Computed values

r2SCAN+rVV10 run on NiAuIn2 (P-3m1) finished: bulk modulus B_0 = 104 GPa
r2SCAN run on Mn5Si2 (P41212) finished: shear modulus G = 77 GPa, elastic modulus = 181 GPa
r2SCAN run on AcN2 (10-1) (C2/c) finished: r2SCAN molecular adsorption energy of H2 = -0.15 eV
r2SCAN run on epsilon-Bi2O3 finished: average volume per atom = 18 Å3/atom; vs experiment: volume 17.62 Å³/atom (293 K, diffraction)